Calculated properties

| Crystal | Symmetry | Case | Method | Remark | Result | experiment |
|---|---|---|---|---|---|---|
| CaHg5 intermetallic | F-43m | using the CaGa5 cell parameters | PBE | - | mean distance to the nearest neighbour 2.956 Å; mean distance from the Hg site to its first shell of neighbours 3.003 Å | - |
| Pb4SiGe3 | Pm | - | PBEsol | - | volume 31.4 Å³ per atom | - |
| rock-salt PbSe | Fm-3m | - | PBE | - | Poisson's ratio (Hill average) 0.256; longitudinal speed of sound in a polycrystal 3.245 km/s; transverse speed of sound in a polycrystal 1.859 km/s; elastic Debye temperature 197.8 K | Poisson's ratio = 0.291 (isotropic average of measured elastic constants), longitudinal speed of sound = 3220 m/s (NaCl type), transverse speed of sound = 1760 m/s, or 1.76 km/s (NaCl type), Debye temperature = 153 K (rock salt, ceramic, calorimetric, low-temperature heat capacity) |
| PbSi5C4Ge2 | R3 | - | LDA | doubtful: the gap is so narrow that the bands may be crossed or inverted | computed band gap 0.03 eV | - |
| SnSiO4 | Pmn2_1 | using the GeSiO4 cell parameters | PBE | - | electron effective mass 0.41 electron masses | - |
| Sc2BiAlO6 | P-6m2 | - | PBEsol | - | density 5.478 g/cm³; mean distance to the nearest neighbour 2.034 Å; lattice constant a 3.549 Å; lattice constant c 11.72 Å; mean distance from the Bi site to its 5 nearest neighbours 2.180 Å | - |
| copper indium gallium oxide (Cu2InGaO4) | P-3m1 | - | r2SCAN | - | volume 12.3 Å³ per atom | - |
| copper scandium aluminum oxide (Cu2ScAlO4) | C2/m | -1% uniaxial deformation along [010] | PBEsol | - | energy relative to the unstrained cell 0.818 meV/atom; uniaxial stress, positive in tension -2.091 GPa | - |
| L10 NiPt | - | - | r2SCAN | - | density of states within about 0.2 eV of the Fermi level 1.007 states/eV per atom; mean Fermi velocity 4.275 10⁵ m/s; spin polarisation near the Fermi level -62.18 %; largest spin moment on one atom 0.963 μB | Ni0.5Pt0.5 (alloy, Fm-3m): ordered moment = 0.28 μB (for Ni, magnetic diffuse neutron scattering) |
| scandium aluminum nitride (Sc2AlN3) | I4/mmm | +2% uniaxial deformation along [110] | PBE | - | lowest optical phonon at the zone centre (negative if imaginary) -142.4 cm⁻¹ | - |
| MgI2 | - | sheet | PBEsol | without LO-TO splitting | highest zone-center phonon 321 cm⁻¹ | - |
| magnesium zinc oxide (MgZn3O4) | Pmm2 | -0.75% (001) biaxial strain | SCAN | - | electron effective mass 0.24 electron masses | - |
| strontium niobium oxide (SrNb2O6) | P4/mmm | - | PBE | doubtful | electron effective mass 0.41 electron masses | - |
| niobium tungsten molybdenum selenide (NbW2MoSe8) | Pmm2 | -0.75% (010) biaxial strain | PBE+D3(BJ) | - | lattice constant a 3.292 Å; lattice constant b 12.67 Å; lattice constant c 5.704 Å; density 8.290 g/cm³; mean distance to the nearest neighbour 2.536 Å; shortest distance from Mo to its first shell of neighbours 2.531 Å | - |
| wurtzite GaN | P6_3mc | applied [0001]–[11-20] shear of +3.6% | PBE | - | static dielectric constant 10.9 | unstrained GaN (wurtzite, P63mc): static permittivity = 10 |
| LiNaClBr | R3m | -3% biaxial strain in the (0001) plane | PBE0@PBE | - | computed smallest direct gap 6.329 eV | - |
| MgCd2ZnSe4 | P1 | - | r2SCAN | - | formation energy -0.94 eV per atom | - |
| AlTaW2Mo4 intermetallic | R-3m | - | PBE | doubtful: it includes the strain energy of another functional's geometry | formation energy -0.05 eV per atom | - |
| TiAl2 intermetallic | Fm-3m | - | LDA | without LO-TO splitting | highest zone-center phonon 327 cm⁻¹ | - |
| strontium scandium titanium oxide (SrSc2TiO6) | P4/mmm | - | r2SCAN | - | hole mass (harmonic mean over directions) 0.778 m_e | - |
| Al4PAs3 | Amm2 | - | r2SCAN | - | computed band gap 1.66 eV | - |
| gallium aluminum oxide (Ga3AlO6) | R3 | -0.8% (0001) biaxial strain | r2SCAN | - | lattice constant a 4.891 Å; lattice constant c 13.39 Å; density 5.963 g/cm³; mean distance to the nearest neighbour 1.893 Å; shortest distance from Ga to its first shell of neighbours 1.910 Å; longest distance from Ga to its first shell of neighbours 2.082 Å | - |
| sodium copper selenide (NaCuSe) | P4/nmm | +2% uniaxial deformation along [110] | LDA | doubtful: the gap is so narrow that the bands may be crossed or inverted | computed smallest direct gap 0.069 eV | - |
| aluminum gallium nitride (AlGa2N3) | Imm2 | +0.5% (001) biaxial strain | PBEsol | - | lattice constant a 3.170 Å; lattice constant b 9.506 Å; lattice constant c 4.428 Å; density 5.189 g/cm³; mean distance to the nearest neighbour 1.912 Å; shortest distance from Ga to its first shell of neighbours 1.949 Å | - |